Simulation summary

Within HSE, neutral antisite Zn on the Bi sublattice (4-fold site) in Ca₂MgZnBi₄ [I-4m2, No. 119] (32-atom host supercell) (remark: doubtful) is found to have an electronic density of states near the Fermi level (within about 0.4 eV) of 0.207 states/eV per atom.
Within MACE-MPA-0+D3(BJ) (machine-learned potential), Ga₅NP₄ [I-4, No. 82] is found to have a bulk modulus K of 86 GPa.
The (100) surface of Ca2Mg5Y [I4/mmm] (8.0 Å film) was studied in GGA-PBEsol, where its vacuum work function equals 3.42 eV.
A (001)-oriented slab of IrRh₂ (t ≈ 11 Å, outermost Ir atoms replaced with Ni) was studied in HSE, where its electronic density of states near the Fermi level (within about 0.2 eV) equals 0.929 states/eV per atom.
Within r²SCAN, the (0001) surface of V3Se4 [P63/m] (6.6 Å film) is found to have a surface energy per unit area of 0.83 J/m2.
In the lab, undoped CuInS2 (chalcopyrite, I-42d) shows a band gap of 1.54 eV. A substitutional I impurity at the S site in roquesite (copper indium sulfide) (substituted fraction x = 1/16) was studied in HSE, where its calculated largest eigenvalue gap in the neighborhood of the Fermi level equals 0.893 eV and its calculated gap between the highest occupied and lowest unoccupied levels equals 0.000 eV.
Within GGA-PBEsol, a neutral Mn-on-Au antisite (site 3 of 3) in MnAu3 [Fmmm] (32-atom cell) is found to have an electronic density of states near the Fermi level (within about 0.4 eV) of 0.467 states/eV per atom, a spin polarization ratio near the Fermi energy of -8.13 %, a net spin magnetization integrated over the cell of 3.977 μ_B and a maximum local spin moment of 4.174 μ_B.
The (100) surface of CaIrFeGe₂ [I-4m2, No. 119] (4.1 Å slab) was studied in r²SCAN, where its total magnetic moment per atom equals 0.55 μ_B/atom.
The (001) surface of TaNiGe [Pnma, No. 62] (3.6 Å slab) was studied in HSE (remark: doubtful: it includes the strain energy of another functional's geometry), where its surface energy per unit area equals 2.34 J/m2.
Ta substituting for Ba in cubic BaFeO3 [Pm-3m] (1 in 8) was studied in HSE12s, where its maximum local spin moment equals 4.111 μ_B.
Within r²SCAN, a substitutional Pb impurity at the Al site in D03 Cu₃Al (substituted fraction x = 1/8) is found to have a unit cell dimension a of 5.842 Å, a mean dopant–neighbour distance over the 8 closest atoms of 2.644 Å and a change in average atomic volume of 3.139 %.
Within r²SCAN+rVV10, a neutral vacancy on the Sn sublattice (site 1 of 3) in PbSn₃S₄ [Pm, No. 6] (32-atom host supercell) is found to have a calculated largest eigenvalue gap in the neighborhood of the Fermi level of 0.945 eV and a calculated gap between the highest occupied and lowest unoccupied levels of 0.000 eV.
Within r²SCAN, a substitutional Cd impurity at the In site in indium phosphate (InPO₄) [I4₁/amd, No. 141] (substituted fraction x = 1/6) is found to have an energy of substitution of 3.32 eV.
Neutral antisite La on the Pd sublattice in LaScPd₂ [P4/mmm, No. 123] (32-atom host supercell) was studied in r²SCAN, where its electronic density of states near the Fermi level (within about 0.4 eV) equals 0.833 states/eV per atom.
The (001) surface of Au₈CuIn₂ [Immm, No. 71] (5.9 Å slab) was studied in GGA-PBEsol, where its surface energy per unit area equals 0.97 J/m2.
Within r²SCAN+D3(BJ), a sheet of PbZnTe2 [P3m1] (1 layer) is found to have a calculated smallest valence-to-conduction band gap at the same k-point of 1.904 eV.
A substitutional Co impurity at the Pd site in Ti₆PdIn [Pm-3, No. 200] (substituted fraction x = 1/4) was studied in MACE-MPA-0 (machine-learned potential), where its energy of substitution equals 0.91 eV.
In the lab, SnGeS3 (P21/c) shows a volume of 24.47 Å³/atom (diffraction). Within r²SCAN+rVV10, SnGeS₃ [P2₁/c, No. 14] is found to have an average volume per atom of 24.3 Å³ per atom.
Rb2Au6SnSi [R3m] was studied in SevenNet-0 (machine-learned potential) (remark: doubtful: the cell and its end members may not have kept one structure), where its excess enthalpy over a mechanical mixture of R3m RbAu₃Si and R3m RbAu₃Sn equals -22.64 meV per atom.
Within GGA-PBEsol, a substitutional Cl impurity at the O site in nickel aluminate (NiAl₂O₄) [I4₁/amd, No. 141] (substituted fraction x = 1/16) is found to have an electronic density of states near the Fermi level (within about 0.4 eV) of 0.330 states/eV per atom, a spin polarization ratio near the Fermi energy of -95.90 %, a net spin magnetization integrated over the cell of 7 μ_B and a maximum local spin moment of 1.484 μ_B.
Within MACE-MPA-0 (machine-learned potential), a neutral Te-on-Sn antisite in ZrSnS2Te2 [P-3m1] (24-atom cell, from the pure elements) (remark: doubtful: it includes the strain energy of another functional's geometry) is found to have a formation energy E_f of 0.38 eV.
Within r²SCAN, Sc₄PN₃ [Pm-3m, No. 221] is found to have an average volume per atom of 13.4 Å³ per atom.
A substitutional Ga impurity at the Pd site (site 2 of 2) in Pd₂Al [Pnma, No. 62] (substituted fraction x = 1/16) was studied in HISS, where its electronic density of states near the Fermi level (within about 0.4 eV) equals 0.191 states/eV per atom.
Within HSE, the (010) surface of ScNb₂B₄ [Immm, No. 71] (8.4 Å slab) is found to have a calculated band gap of 0.00 eV.
Within TPSS, the (10-10) surface of SrCa₂O₃ [P-3m1, No. 164] (6.0 Å slab) is found to have a valence band maximum below the vacuum level of 1.84 eV.
Within r²SCAN, a substitutional W impurity at the Hf site in ScHfPd₄Ga₂ [P-6m2, No. 187] (substituted fraction x = 1/4) is found to have a unit cell dimension a of 4.266 Å, a c lattice constant of 8.479 Å, a mean dopant–neighbour distance over the 8 closest atoms of 2.765 Å and a change in average atomic volume of -1.108 %.
Within PET-OMAD-S (machine-learned potential), BaAl₂Sn₂ [P4/nmm, No. 129] is found to have a G_VRH of 14.00 GPa, an E_VRH of 38.14 GPa, a stiffness matrix element C11 of 59.99 GPa, a stiffness matrix element C12 of 39.83 GPa, a stiffness matrix element C13 of 37.09 GPa and a stiffness matrix element C33 of 67.43 GPa.
Within HSE, In8P2SnAs5 [P2] (middle pair) is found to have a calculated gap between the highest occupied and lowest unoccupied levels of 0.000 eV.
Within PET-MAD-S 1.6 (machine-learned potential), Sr₄Zn [I4/m, No. 87] (remark: without LO-TO splitting) is found to have a highest-frequency Γ mode without LO–TO splitting of 107 cm⁻¹.
Within r²SCAN, a neutral vacancy on the Sc sublattice in scandium(III) telluride (Sc₂Te₃) [Immm, No. 71] (45-atom host supercell) is found to have a calculated largest eigenvalue gap in the neighborhood of the Fermi level of 0.373 eV and a calculated gap between the highest occupied and lowest unoccupied levels of 0.000 eV.
The (001) surface of KTcO₃ [P2₁/m, No. 11] (6.5 Å slab) was studied in HISS, where its valence band maximum below the vacuum level equals 5.52 eV.
Within r²SCAN+rVV10, a substitutional C impurity at the O site (next to 4 La) in pyrochlore-type lanthanum zirconate (substituted fraction x = 1/28) is found to have an energy of substitution of 10.07 eV.